Calculated properties

- BiScO3 (Pnma, orthorhombic), uniaxial strain ∥ [100]: -3%: PBEsol volume per atom 13 A^3/atom [expt.: unstrained BiScO3 (C2): volume = 13.73 Å³/atom (diffraction)]